{"formula": "GeO₁₆SiSn₆", "sg": "No. 71", "xc": "rigid-ion Morse (force field)", "polycrystalline shear modulus in the Voigt-Reuss-Hill approximation [GPa]": 125.3, "VRH Young's modulus [GPa]": 318.4, "maximum zone-centre vibrational frequency of the computational cell [1/cm]": 899.5, "energy of mixing ΔE_mix (reference states: Sn₃GeO₈ and Sn₃SiO₈, both in space group Cmmm) [meV per atom]": 1.159}
{"formula": "CdFe₂HfRe₂", "sg": "No. 6", "xc": "MACE-MPA-0 (machine-learned potential)", "polycrystalline shear modulus in the Voigt-Reuss-Hill approximation [GPa]": 64.23, "VRH Young's modulus [GPa]": 171.4, "maximum zone-centre vibrational frequency of the computational cell [1/cm]": 251.3, "Poisson's ratio (Hill)": 0.335, "v_L (polycrystal) [km/s]": 4.342, "transverse wave speed c_T in a polycrystalline solid [km/s]": 2.165}
{"formula": "C₂N₂Nb₇Ta", "sg": "No. 6", "xc": "PET-OMat-S (machine-learned potential)", "polycrystalline shear modulus in the Voigt-Reuss-Hill approximation [GPa]": 88.74, "VRH Young's modulus [GPa]": 234.3, "maximum zone-centre vibrational frequency of the computational cell [1/cm]": 640.3, "energy of mixing ΔE_mix (reference states: Nb₄CN and Ta₄CN, both in space group P21/m) [meV per atom]": -0.266, "Poisson's ratio (Hill)": 0.321, "v_L (polycrystal) [km/s]": 6.224}
{"formula": "Ge₂La₂SnZn₆", "sg": "No. 38", "xc": "PET-OMat-S (machine-learned potential)", "polycrystalline shear modulus in the Voigt-Reuss-Hill approximation [GPa]": 35.38, "VRH Young's modulus [GPa]": 90.03, "maximum zone-centre vibrational frequency of the computational cell [1/cm]": 226.8, "energy of mixing ΔE_mix (reference states: La₂Zn₆Ge₃ and La₂Zn₆Sn₃, both in space group P6̄2m) [meV per atom]": 8.458, "Poisson's ratio (Hill)": 0.272, "v_L (polycrystal) [km/s]": 4.067}
{"formula": "AlIn2GaAs2Sb2", "sg": "Pmm2", "xc": "PBEsol", "remark": "doubtful", "polycrystalline shear modulus in the Voigt-Reuss-Hill approximation [GPa]": 27.14, "VRH Young's modulus [GPa]": 69.67, "Poisson's ratio (Hill)": 0.284, "empirical-model Hv [GPa]": 4.098, "v_L (polycrystal) [km/s]": 4.138, "transverse wave speed c_T in a polycrystalline solid [km/s]": 2.274}
{"formula": "L12 CuPt₃", "xc": "EAM (force field)", "polycrystalline shear modulus in the Voigt-Reuss-Hill approximation [GPa]": 75.36, "VRH Young's modulus [GPa]": 206.4, "ΔE_mix vs. Fm3̄m Cu and Fm3̄m Pt [meV per atom]": -185.8, "Poisson's ratio (Hill)": 0.369, "v_L (polycrystal) [km/s]": 4.332, "transverse wave speed c_T in a polycrystalline solid [km/s]": 1.973}
{"formula": "CsNiCl3", "sg": "P63/mmc", "observed": "C11 37.7 GPa (295 K, Brillouin scattering), C13 10 GPa (295 K, ultrasonic phase comparison), C33 62.5 GPa (295 K, ultrasonic phase comparison)", "xc": "PBE", "polycrystalline shear modulus in the Voigt-Reuss-Hill approximation [GPa]": 6.60, "VRH Young's modulus [GPa]": 17.23, "C11 [GPa]": 23.84, "C12 [GPa]": 8.70, "C13 [GPa]": 5.91, "C33 [GPa]": 48.58}
{"formula": "Cd₂S₄SeZn₃", "sg": "No. 8", "xc": "Stillinger-Weber (force field)", "polycrystalline shear modulus in the Voigt-Reuss-Hill approximation [GPa]": 34.36, "VRH Young's modulus [GPa]": 88.99, "maximum zone-centre vibrational frequency of the computational cell [1/cm]": 450.7, "energy of mixing ΔE_mix (reference states: Cd₅S₄Se and Zn₅S₄Se, both in space group Imm2) [meV per atom]": 15.75, "Poisson's ratio (Hill)": 0.295, "v_L (polycrystal) [km/s]": 5.034}
{"formula": "GaAl4N5", "sg": "Imm2", "xc": "MACE-MPA-0 (machine-learned potential)", "polycrystalline shear modulus in the Voigt-Reuss-Hill approximation [GPa]": 113.0, "VRH Young's modulus [GPa]": 283.5, "Poisson's ratio (Hill)": 0.254, "empirical-model Hv [GPa]": 17.07}
{"formula": "HgSeTe₂Zn₂", "sg": "No. 156", "xc": "PBEsol", "remark": "doubtful", "polycrystalline shear modulus in the Voigt-Reuss-Hill approximation [GPa]": 16.07, "VRH Young's modulus [GPa]": 43.52, "C11 [GPa]": 69.89, "C12 [GPa]": 42.49, "C13 [GPa]": 33.12, "C33 [GPa]": 91.47}
{"formula": "C₃GeSi₄", "sg": "No. 215", "xc": "PET-OMAD-S (machine-learned potential)", "polycrystalline shear modulus in the Voigt-Reuss-Hill approximation [GPa]": 104.8, "VRH Young's modulus [GPa]": 257.8, "energy of mixing ΔE_mix (reference states: SiGe and SiC, both in space group F4̄3m) [meV per atom]": 367.8, "Poisson's ratio (Hill)": 0.229, "empirical-model Hv [GPa]": 15.83, "v_L (polycrystal) [km/s]": 9.072}
{"formula": "rock salt lead monoselenide", "observed": "shear modulus 25.3 GPa (300 K, ultrasonic pulse-echo), Young's modulus 65.2 GPa (300 K, ultrasonic pulse-echo), C11 123.7 GPa (300 K), C12 19.7 GPa (rock salt, 77.4 K), C44 16.42 GPa (rock salt, 195.8 K), Poisson's ratio 0.29 (300 K, ultrasonic pulse-echo)", "xc": "GFN1-xTB (tight binding)", "polycrystalline shear modulus in the Voigt-Reuss-Hill approximation [GPa]": 47.39, "VRH Young's modulus [GPa]": 122.3, "C11 [GPa]": 284.4, "C12 [GPa]": 3.37, "C44 [GPa]": 18.07, "Poisson's ratio (Hill)": 0.290}
{"formula": "ClHf₂PS₂", "sg": "No. 6", "xc": "PBE+D3(BJ)", "polycrystalline shear modulus in the Voigt-Reuss-Hill approximation [GPa]": 24.41, "VRH Young's modulus [GPa]": 59.50}
{"formula": "MgO₆TaV", "sg": "No. 38", "xc": "r2SCAN", "polycrystalline shear modulus in the Voigt-Reuss-Hill approximation [GPa]": 21.44, "VRH Young's modulus [GPa]": 57.96, "maximum zone-centre vibrational frequency of the computational cell [1/cm]": 991.8, "energy of mixing ΔE_mix (reference states: MgV₂O₆ and MgTa₂O₆, both in space group Amm2) [meV per atom]": 10.16, "Poisson's ratio (Hill)": 0.352, "v_L (polycrystal) [km/s]": 4.743}
{"formula": "GeHfN₈Si₄", "sg": "No. 6", "xc": "MACE-MPA-0 (machine-learned potential)", "polycrystalline shear modulus in the Voigt-Reuss-Hill approximation [GPa]": 66.49, "VRH Young's modulus [GPa]": 178.0, "maximum zone-centre vibrational frequency of the computational cell [1/cm]": 979.7, "energy of mixing ΔE_mix (reference states: GeSi₂N₄ and HfSi₂N₄, both in space group Pm) [meV per atom]": 15.85, "Poisson's ratio (Hill)": 0.339, "v_L (polycrystal) [km/s]": 7.567}
{"formula": "CsSnICl2", "sg": "P4/mmm", "xc": "PET-OMAD-S (machine-learned potential)", "polycrystalline shear modulus in the Voigt-Reuss-Hill approximation [GPa]": 8.80, "VRH Young's modulus [GPa]": 23.30, "maximum zone-centre vibrational frequency of the computational cell [1/cm]": 87.94, "Poisson's ratio (Hill)": 0.324, "v_L (polycrystal) [km/s]": 2.909, "transverse wave speed c_T in a polycrystalline solid [km/s]": 1.485}
{"formula": "GeN₈Si₄Zr", "sg": "No. 216", "xc": "GFN1-xTB (tight binding)", "polycrystalline shear modulus in the Voigt-Reuss-Hill approximation [GPa]": 97.18, "VRH Young's modulus [GPa]": 251.6, "maximum zone-centre vibrational frequency of the computational cell [1/cm]": 887.4, "energy of mixing ΔE_mix (reference states: GeSi₂N₄ and ZrSi₂N₄, both in space group Fd3̄m) [meV per atom]": -220.7, "Poisson's ratio (Hill)": 0.294, "v_L (polycrystal) [km/s]": 8.411}
{"formula": "ZrTiSi2", "sg": "Pmn21", "xc": "PET-OMat-S (machine-learned potential)", "polycrystalline shear modulus in the Voigt-Reuss-Hill approximation [GPa]": 87.75, "VRH Young's modulus [GPa]": 217.8}
{"formula": "C₄Ge₅Si₃", "sg": "No. 6", "xc": "PET-MAD-S 1.6 (machine-learned potential)", "polycrystalline shear modulus in the Voigt-Reuss-Hill approximation [GPa]": 85.73, "VRH Young's modulus [GPa]": 209.0}
{"formula": "ScGaIn2O6", "sg": "R3", "xc": "SevenNet-0 (machine-learned potential)", "polycrystalline shear modulus in the Voigt-Reuss-Hill approximation [GPa]": 55.81, "VRH Young's modulus [GPa]": 145.4, "C11 [GPa]": 247.4, "C12 [GPa]": 116.5, "C13 [GPa]": 65.26, "C33 [GPa]": 159.8}
{"formula": "CdCs₂O₆SSe", "sg": "No. 160", "xc": "SevenNet-l3i5+D3(BJ) (machine-learned potential)", "polycrystalline shear modulus in the Voigt-Reuss-Hill approximation [GPa]": 16.22, "VRH Young's modulus [GPa]": 42.33, "maximum zone-centre vibrational frequency of the computational cell [1/cm]": 877.2, "energy of mixing ΔE_mix (reference states: Cs₂CdSe₂O₆ and Cs₂CdS₂O₆, both in space group R3̄m) [meV per atom]": 4.320, "Poisson's ratio (Hill)": 0.305, "v_L (polycrystal) [km/s]": 3.483}
{"formula": "Hf₃N₄ (trihafnium tetranitride)", "sg": "No. 220", "xc": "PET-OMat-S (machine-learned potential)", "polycrystalline shear modulus in the Voigt-Reuss-Hill approximation [GPa]": 30.04, "VRH Young's modulus [GPa]": 84.29, "C11 [GPa]": 164.4, "C12 [GPa]": 134.9, "C44 [GPa]": 48.21, "Poisson's ratio (Hill)": 0.403}
{"formula": "Al₄As₂Ga₃InP₆", "sg": "No. 8", "xc": "GFN1-xTB (tight binding)", "polycrystalline shear modulus in the Voigt-Reuss-Hill approximation [GPa]": 32.97, "VRH Young's modulus [GPa]": 85.25, "maximum zone-centre vibrational frequency of the computational cell [1/cm]": 388.0, "Poisson's ratio (Hill)": 0.293, "empirical-model Hv [GPa]": 4.979, "v_L (polycrystal) [km/s]": 5.619}
{"formula": "Co₄Fe₅Ni", "sg": "No. 65", "xc": "MEAM (force field)", "polycrystalline shear modulus in the Voigt-Reuss-Hill approximation [GPa]": 70.86, "VRH Young's modulus [GPa]": 190.9, "Poisson's ratio (Hill)": 0.347}